How well do first-principles methods describe C7H9BrCuN (C2/c)?

### Volume
| source | value | notes |
|---|---|---|
| r²SCAN+rVV10 | 10.06 Å³/atom | calculated |
| expt. | 11.06 Å³/atom | 298 K, diffraction |